First-principles data

orthorhombic lanthanum lutetium oxide (-2.4% equibiaxial strain in (100)) was studied in r²SCAN, where its volume equals 14 Å³/atom.

In the lab, Cu2O (Pn-3m) shows a volume of 12.96 Å³/atom (diffraction). Cu₂O (copper(I) oxide) (space group P4₂/mnm, tetragonal) was studied in LDA, where its volume equals 11 Å³/atom.

Within HSE06+D3, LaFCl₂ (space group P6₃/mmc, hexagonal) (+1.6% equibiaxial strain in (0001)) is found to have a volume of 25 Å³/atom.

As measured, ZrN (Fm-3m) has a volume of 11.99 Å³/atom (diffraction). rock-salt ZrN (space group Fm-3m) was studied in MS2, where its volume equals 12 Å³/atom.

Within r2SCAN+SOC, ScGa3N4 (space group P-43m) is found to have a volume of 12 Å³/atom.

Ti4Se7Te (space group P3m1) was studied in LDA, where its volume equals 20 Å³/atom.

Within r²SCAN, PdCuSn₄ (space group P4/mmm, tetragonal) (uniaxial strain ∥ [001]: +0.75%) is found to have a volume of 22 Å³/atom.

Measurements on MoO3 (Pnma) find a volume of 12.68 Å³/atom (diffraction). Within MACE-MPA-0 (machine-learned potential), MoO3 (space group P6/mmm) is found to have a volume of 11 Å³/atom.

Within PET-MAD-S 1.6 (machine-learned potential), Hg₂SnS₂Te (space group I4/mmm, tetragonal) (pressure: 1.5 GPa) is found to have a volume of 25 Å³/atom.

Within r²SCAN, CrFeH (space group Pmma) (-0.75% biaxial strain in the (100) plane) is found to have a volume of 8 Å³/atom.

Within B1WC, Cs₂LiYI₆ (space group Fm3̄m, cubic) (uniaxial strain ∥ [110]: +2%) is found to have a volume of 41 Å³/atom.

Sr3Al2Ge2 (space group Immm) (-0.75% biaxial strain in the (100) plane) was studied in GGA-PBEsol, where its volume equals 27 Å³/atom.

Cd₃Zn₅S₆Te₂ (space group P3m1, trigonal) (-0.8% equibiaxial strain in (0001)) was studied in r²SCAN, where its volume equals 24 Å³/atom.

MoRuCo (space group Amm2, orthorhombic) was studied in r²SCAN, where its volume equals 13 Å³/atom.

Within GGA-PBEsol, B₆N₅Sb (space group Cm, monoclinic) is found to have a volume of 9 Å³/atom.

Within r2SCAN+D3(BJ), Mo₃ReS₆Te₂ (space group Imm2, orthorhombic) (-1.5% equibiaxial strain in (010)) is found to have a volume of 19 Å³/atom.